Simulation summary

compound	space group	case	functional	average volume per atom [A^3/atom]	expt.
In8As5Sb3	Pm	-1.5% (100) biaxial strain	PET-OMat-S (machine-learned potential)	31.6	-
Ge2Si	C2/m	-0.5% (010) biaxial strain	Tersoff (force field)	21.5	-
B20 ruthenium monosilicide	-	-1.5% (001) biaxial strain	MACE-MPA-0 (machine-learned potential)	13.0	-
Y2Sc3N5	C2/m	+1.6% uniaxial strain along [100]	MACE-MPA-0 (machine-learned potential)	13.0	-
Ag2Mg3P2S	P4/mmm	-	DFT-r2SCAN	17.9	-
Al3NiCo	R3m	-2% (0001) biaxial strain	EAM (force field)	12.8	-
InBP2	P-4m2	+3% (001) biaxial strain	SevenNet-0 (machine-learned potential)	18.0	-
InNbO4	Cmmm	-	DFT-PBE	12.8	InNbO4 (P2/c): volume = 11.96 Å³/atom (diffraction)
Ga2CaAs2	R-3m	-	DFT-PBE	23.7	-
GaZn4HgOs2	R-3m	-	RPBE	15.4	-
lithium gallium telluride (LiGaTe2)	P4/mmm	-	DFT-PBEsol	23.8	-
Co3Rh	Cmmm	+1.6% (010) biaxial strain	DFT-PBE	12.0	-
wurtzite CdSe	P63mc	-0.8% biaxial strain in the (11-20) plane	DFT-PBE	29.5	unstrained CdSe (P63mc): volume = 28.05 Å³/atom (diffraction)
Co3Pt2Si10	C2/m	-	DFT-r2SCAN	13.8	-
TmCoO3	Pnma	-	PBE+U	10.2	volume = 10.13 Å³/atom (diffraction)
Sn	Ia-3	+2% uniaxial strain along [001]	DFT-PBEsol	31.6	unstrained Sn (I41/amd): volume = 27.05 Å³/atom (diffraction)